Simulation summary

- Mg2Al2S3Te2 [P-3m1], at 3 GPa: rVV10 calculated Eg (direct) 2.551 eV
- lutetium scandium vanadium oxide (LuScV2O8) [I-4m2]: r2SCAN lowest zone-center optical phonon frequency (negative if imaginary) 96.34 cm-1
- TaNbCo6 [Fm-3m]: PBEsol Poisson's ratio from the Hill-averaged bulk and shear moduli 0.263, vL (polycrystal) 6.456 km s⁻¹, aggregate shear-wave velocity VS 3.663 km s⁻¹, Debye temperature from elastic constants 536.4 K
- ordered GaP0.8Sb0.2 [I-4m2]: PBEsol average volume per atom 22 A^3/atom
- titanium orthosilicate (TiSiO4) [Cmmm]: PBEsol aggregate shear-wave velocity VS 5.929 km s⁻¹, Debye temperature from elastic constants 939.4 K
- zinc-blende CdS [F-43m]: PBEsol+D3(BJ) average volume per atom 24 A^3/atom [measured: volume = 24.81 Å³/atom (diffraction)]
- AgAlSiO4 [I-4]: PET-MAD-S 1.6+D3(BJ) (machine-learned potential) (remark: without LO-TO splitting) top zone-centre optical mode 954 cm-1
- Ta3NbV2N6 [P-6]: LDA average volume per atom 10 A^3/atom
- Zn3STe2 [Imm2]: BEEF-vdW calculated Eg (direct) 0.909 eV
- Cs2GeCl5Br [I4mm]: r2SCAN electron effective mass 0.63 m_0
- ZrZnAl2 intermetallic [Cmmm]: HSE06 calculated VBM–CBM gap 0.0 eV
- SrAs2Se2S2 [P1]: PET-OMAD-S (machine-learned potential) E_f -0.6 eV/atom